* Pb<sub>2</sub>HfS<sub>4</sub> (Pbam, orthorhombic): HSE06 calculated least direct gap 1.86 eV
* Mg2SI2 (P-3c1), (0001) surface: r²SCAN+rVV10 surface energy 0.10 J/m2
* AgMg<sub>2</sub>AlSe<sub>4</sub> (I-42m, tetragonal): r²SCAN+rVV10 magnetic moment 0.00 μB/atom
* CaCu5-type YCu<sub>5</sub>(11-21) surface: r2SCAN work function 3.93 eV
* Cs<sub>4</sub>Hf<sub>5</sub>O<sub>12</sub> (P-3m1, trigonal): r²SCAN+rVV10 density 7.66 g/cm³, energy above competing phases 53 meV/atom, cohesive energy 6.55 eV/atom
* rock-salt NbC (Fm-3m), (100) surface: RPBE (remark: on (100), O next to Nb, H to C and Nb) barrier to splitting gaseous H2O in RPBE 0.47 eV, barrier to splitting adsorbed H2O in RPBE 0.71 eV, transition-state energy for splitting H2O in RPBE 0.47 eV
* Li<sub>2</sub>In (P6/mmm, hexagonal), compare: structure: PBEsol volume in PBEsol 17.93 Å³ per atom, formation energy in PBEsol -0.297 eV per atom
* tungsten sulfide selenide (P-6m2, hexagonal): HSE06+D3 calculated least direct gap 1.50 eV, calculated band gap with spin-orbit coupling 1.14 eV, density 9.17 g/cm³, energy above competing phases 12 meV/atom [experimental value: WSeS (P3m1): optical gap 1.9 eV (film, 1 layer, 0 K, photoluminescence); WSeS (alloy, P63/mmc): optical gap 1.77 eV (1 layer, micro-photoluminescence peak)]
* Sc<sub>24</sub>Mg<sub>8</sub>B<sub>32</sub>F<sub>3</sub> (P3m1, trigonal): r2SCAN volume 13.1 Å³/atom
* CsCdAs (P4/nmm, tetragonal): r²SCAN+rVV10 magnetic moment 0.00 μB/atom
* CsCu<sub>3</sub>Co<sub>4</sub>Mn<sub>2</sub>O<sub>12</sub> (P-1, triclinic): r²SCAN+U volume 12.2 Å³/atom
* ScHfN<sub>2</sub> (P6<sub>3</sub>/mmc, hexagonal): r2SCAN calculated band gap 0.00 eV